Simulation summary

- CdI2-type SiS$_2$ (P-3m1): optB86b-vdW formation enthalpy -0.62 eV/atom [experimental value: SiS2 (Ibam): formation enthalpy = -0.88 eV/atom (298 K, thermochemical tables)]